Calculated properties

Al$_{3}$Ge$_{2}$ReRu$_{2}$ (P$\bar{4}$n2, tetragonal) by r2SCAN -> volume per atom 15 Å³/atom
GeO2 (Pbcn), (101) surface by r2SCAN -> surface energy per unit area 1.5 J/m^2
As$_{4}$BeSn$_{2}$Zn (I$\bar{4}$, tetragonal) by TASK -> calculated min. direct gap minus E$_{g}$ (TASK mGGA) 0.02 eV
Cu$_{3}$NaSe$_{4}$Ti (P$\bar{4}$3m, cubic), temperature: 900, bands: hse06, carriers: electrons, doping: 19 by strained cells' stresses (r²SCAN) -> longitudinal elastic modulus (AMSET input) 63 GPa
hexagonal MoU$_{2}$ by LDA -> ρ 18.31 g/cm3, E$_{compound}$ − E$_{competing}$ phases 26 meV per atom, DOS at E$_{F}$ 1.32 per eV per atom
(021) Pt$_{2}$S$_{2}$Si surface (Pbcn, orthorhombic) by r2SCAN -> surface energy per unit area 0.8 J/m^2
Sr5Ge2N6 (C2/m) by r2SCAN -> volume per atom 18 Å³/atom
HfO$_{6}$Ta$_{3}$ (R$\bar{3}$, rhombohedral), temperature: 300 by Boltzmann equation in r²SCAN -> orientation-averaged phonon thermal conductivity at 300 K from r²SCAN Boltzmann transport calculations 12.89 W/(m K), smallest eigenvalue of the κ$_{L}$ tensor at 300 K (r2SCAN-BTE) 12.17 W/(m K), max/min LTC anisotropy at 300 K (DFT-r2SCAN + BTE) 1.18, r2SCAN BTE mode-averaged phonon linewidth normalized by frequency at 300 K 0.89 %, wave-like tunneling fraction of the lattice thermal conductivity at 300 K from the Boltzmann transport equation with r2SCAN 1.50 %
InGa3O6 (R-3), temperature: 300, bands: hse06, carriers: electrons, doping: 19 by AMSET (r²SCAN's bands fitted to HSE06's, with spin-orbit coupling) -> AMSET electron drift mobility at T = 300 K 335 cm2/V·s, AMSET-calculated n-type mobility at 300 K along the axis with the second-highest mobility 342 cm2/V·s, polar optical phonon (POP) fraction of intrinsic electron scattering at 300 K 95 %, inverse electron lifetime due to polar phonons in the impurity-free crystal at 300 K 20.2 per ps, μ$_{e}$ (n = 10¹⁹ cm⁻³, 300 K, AMSET) 210 cm2/V·s, electrical conductivity σ calculated with AMSET for 10¹⁹ cm⁻³ electron doping at 300 K 336 S/cm
CaO$_{8}$ThV$_{2}$ (I$\bar{4}$, tetragonal) by PBEsol -> incompressibility 126 GPa
B$_{2}$HfO$_{5}$ (P2$_{1}$/c, monoclinic) by harmonic phonons in HSE06 (as a correction to r²SCAN's) -> HSE06 frequency of the softest zone-centre optic mode (negative when imaginary) 113 cm^-1, maximum HSE06 phonon frequency at Γ (no NAC) 1175 cm^-1, HSE06 frequency of the lowest cell-doubling zone-boundary mode (imaginary modes shown as negative) 75 cm^-1, HSE06 most negative phonon frequency (0 if no imaginary modes) 0 cm^-1, maximum phonon frequency (HSE06) 1337 cm^-1, mean phonon wavenumber at the HSE06 level 609 cm^-1
rubidium niobate (RbNbO$_{3}$) (R3m, rhombohedral), non-spin-polarized by r²SCAN+rVV10 -> ΔH$_{f}$ -2.8 eV/atom
Ge2SeS (P21/m) by TASK -> calculated E$_{gap}$ 1.6 eV [measured: Ge2SeS (alloy, Pnma): band gap = 1.28 eV (optical absorption)]
P$_{5}$Sc$_{4}$Zr (P6$_{3}$/mmc, hexagonal) by r2SCAN -> ΔH$_{f}$ -1.7 eV/atom
InTe$_{3}$ (Cmcm, orthorhombic) by r²SCAN+rVV10 -> volume per atom 31 Å³/atom
CsZn2AlTe4 (P2/c) by HSEsol -> optical permittivity ε$_{opt}$ 4.78, frequency of the lowest Γ-point optical mode 27 cm^-1, max. Gamma-point phonon frequency (incl. LO/TO splitting) 350 cm^-1
Li2HfWN4 (Pc) by r2SCAN -> volume per atom 12 Å³/atom
BiCoO$_{5}$P (P2$_{1}$/c, monoclinic) by derived from displacements and Berry phases for the dielectric response (r²SCAN+U) -> average polar-mode frequency ⟨ω⟩ 148 cm^-1
O$_{8}$Sr$_{3}$Ta$_{2}$ (C2/c, monoclinic) by r2SCAN -> net magnetization 0.0 μB/atom
In$_{5}$Te$_{6}$ (C2/m, monoclinic) by Ziman's formula (on r²SCAN's electron-phonon coupling, with PBEsol's spin-orbit correction) -> phonon-limited TCR at 300 K (r2SCAN, including any SOC correction) 0.342 % per K
Ir$_{3}$Pt$_{2}$Te$_{10}$Tl$_{3}$ (C2/m, monoclinic) by r2SCAN -> calculated E$_{g}$ (direct) 0.27 eV
As$_{4}$Ba$_{2}$Si (I$\bar{4}$2d, tetragonal) by r2SCAN -> incompressibility 45 GPa
PbS$_{7}$Zr$_{4}$ (R$\bar{3}$m, rhombohedral) by r²SCAN+rVV10 -> calculated E$_{gap}$ 0.0 eV
NiRh$_{2}$Y$_{3}$ (P$\bar{3}$m1, trigonal) by r2SCAN -> smallest principal plasma frequency 5.19 eV, largest principal value of the plasma frequency tensor 5.24 eV, a-axis plasma frequency 5.24 eV, plasma frequency along the b axis 5.24 eV, ω$_{p}$ (E ∥ c) 5.19 eV, root-mean-square band velocity at E$_{F}$ 6.06 10⁵ m/s
HgIn$_{2}$Te$_{4}$ (P$\bar{4}$2c, tetragonal), temperature: 300 by r²SCAN+rVV10 -> max. principal κ$_{L}$ (300 K, BTE, r2SCAN) 1.41 W/(m K), direction-averaged phonon thermal conductivity of the isotopically pure crystal at 300 K from the Boltzmann transport equation with r2SCAN 1.39 W/(m K), four-phonon scattering rate of heat-carrying phonons normalized to their total rate at 300 K (Boltzmann equation, r2SCAN functional) 18.9 %, MFP below which phonons contribute 50% of κ$_{lat}$ at 300 K (r²SCAN, BTE) 42.8 nm, lattice thermal conductivity along the a axis at 300 K from the Boltzmann transport equation with r2SCAN 1.41 W/(m K), lattice thermal conductivity along the b axis at 300 K (BTE, r2SCAN) 1.41 W/(m K)
Ta2O3F3 (R-3m) by r2SCAN -> root-mean-square band velocity at E$_{F}$ 4.92 10⁵ m/s
Sr2Ca2Dy2NiAl2O11 (C2/m) by r2SCAN -> volume per atom 12 Å³/atom
Hf$_{2}$Ir$_{2}$PtSb$_{3}$Sc (P3m1, trigonal) by r2SCAN -> G 72 GPa, elastic modulus (E) 186 GPa
GaPd$_{8}$Pt$_{2}$ (C2/m, monoclinic) by phonons alone in r²SCAN, at 300 K -> r2SCAN electron mean free path at 300 K 6.5 nm
(10$\bar{1}$4) Al$_{2}$GdLaO$_{6}$ surface (R32, rhombohedral) by r2SCAN -> valence band maximum below the vacuum level 6.5 eV
AgNa$_{2}$PS$_{4}$ (Pmn2$_{1}$, orthorhombic), gap: HSE06, wavelength: 193, period: 100, width: 30, height: 150 by Meep, on r²SCAN with the gap of HSE06 -> extinction ratio of the wire-grid polariser at a wavelength of 193 nm 47.7 dB, wire-grid polarizer transmittance at 193 nm 27 %
Ba$_{2}$BiGeO$_{6}$ (Fm$\bar{3}$m, cubic) by r²SCAN+rVV10 -> ρ 7.74 g/cm3, cohesive energy (E$_{coh}$) 5.07 eV/atom, DOS at E$_{F}$ 0.111 per eV per atom